1. AlBP<sub>2</sub> (space group No. 160): DFT-PBEsol bulk modulus K 108 GPa
2. TiSiO<sub>4</sub> (space group No. 187): B3LYP calculated E<sub>gap</sub> 5.68 eV
3. RuRe (space group No. 156), +3% biaxial strain in the (0001) plane: DFT-PBEsol strain perpendicular to the (0001) plane -1.865 %
4. CuPt-ordered In<sub>2</sub>PAs, +0.5% uniaxial strain along [0001]: DFT-r2SCAN calculated E<sub>gap</sub> 0.44 eV
5. NaSnN (space group P63mc), -3% uniaxial strain along [0001]: DFT-PBEsol lowest optical phonon frequency at Γ (imaginary shown as negative) 43.49 cm-1, mean high-frequency relative permittivity 8.370, n<sub>∞</sub> (orientational average) 2.893
6. Al<sub>2</sub>Y<sub>2</sub>BN<sub>5</sub> (space group No. 160): DFT-PBE electron effective mass 0.22 m_e
7. HgZnSTe (space group No. 160), on the lattice of CdHgSTe: DFT-HSE06 calculated E<sub>gap</sub> 0.26 eV
8. BaSrTi2O6 (space group Pm): rigid-ion Morse (force field) (remark: doubtful) mean atomic volume 12.4 Å³/atom
9. YGaP2 (space group P-4m2): DFT-PBEsol mean atomic volume 25.0 Å³/atom
10. GaInCu<sub>2</sub>O<sub>4</sub> (space group No. 10), -2% uniaxial strain along [100]: DFT-r2SCAN electron effective mass 0.49 m_e
11. MoTa<sub>2</sub>N<sub>3</sub> (space group No. 174): DFT-PBE mean density of states in a window of roughly ±0.2 eV centred on E<sub>F</sub> 0.439 states/eV per atom, isotropically averaged Drude plasma energy 4.045 eV, free-carrier plasma energy in the ab plane 4.090 eV, unscreened plasma frequency along c 3.953 eV, ⟨ρλ⟩ (orientational average) 12.70 10⁻¹⁶ Ω m², basal-plane ρλ 12.43 10⁻¹⁶ Ω m²
12. Ga<sub>4</sub>Se<sub>3</sub>S (space group No. 156): rev-vdW-DF2 electron effective mass 0.13 m_e
13. Ta<sub>2</sub>O<sub>5</sub> (space group No. 59), +3% biaxial strain in the (100) plane: HSE06@PBE calculated E<sub>g</sub> (direct) 4.942 eV [expt.: unstrained Ta2O5 (Amm2): band gap 4.0 eV (powder, diffuse reflectance)]
14. Si<sub>6</sub>Ge<sub>5</sub>Sn (space group No. 156): DFT-r2SCAN calculated E<sub>gap</sub> 0.34 eV
15. Os (space group P63/mmc): MACE-MPA-0 (machine-learned potential) mean atomic volume 14.2 Å³/atom [expt.: volume 13.99 Å³/atom (diffraction)]
16. CeOCl (space group No. 129): revTPSS net magnetic moment μ 0.33 μB per atom
17. CsCl-type AlFe, -2% biaxial strain in the (110) plane: DFT-PBEsol net magnetic moment μ 0.35 μB per atom
18. Cu<sub>5</sub>As (space group No. 155): DFT-PBEsol E<sub>form</sub> 0.03 eV/atom
19. Bi<sub>3</sub>Te<sub>2</sub>O (space group No. 164): MACE-MPA-0 (machine-learned potential) (remark: doubtful: it includes the strain energy of another functional's geometry) E<sub>form</sub> -0.35 eV/atom
20. Mn<sub>4</sub>Cr<sub>8</sub>Ge<sub>3</sub>Si (space group No. 166): DFT-PBE mean atomic volume 12.7 Å³/atom
21. SbBN<sub>2</sub> (space group No. 164): SevenNet-0 (machine-learned potential) (remark: doubtful: it includes the strain energy of another functional's geometry) E<sub>form</sub> 0.40 eV/atom
22. TiS<sub>2</sub>, two-dimensional (2D) nanosheet, on the lattice of SnS2: DFT-HSE06 IP 6.86 eV
23. BiSb (space group No. 225): DFT-PBE Hill shear modulus 26.72 GPa, modulus of elasticity (Hill average) 68.32 GPa, energy relative to the P21/m phase 31.23 meV per atom
24. Ga<sub>2</sub>PAs (space group No. 26), +1.2% uniaxial strain along [010]: DFT-PBE strain energy E<sub>s</sub> 1.077 meV per atom, uniaxial stress (tension positive) 1.412 GPa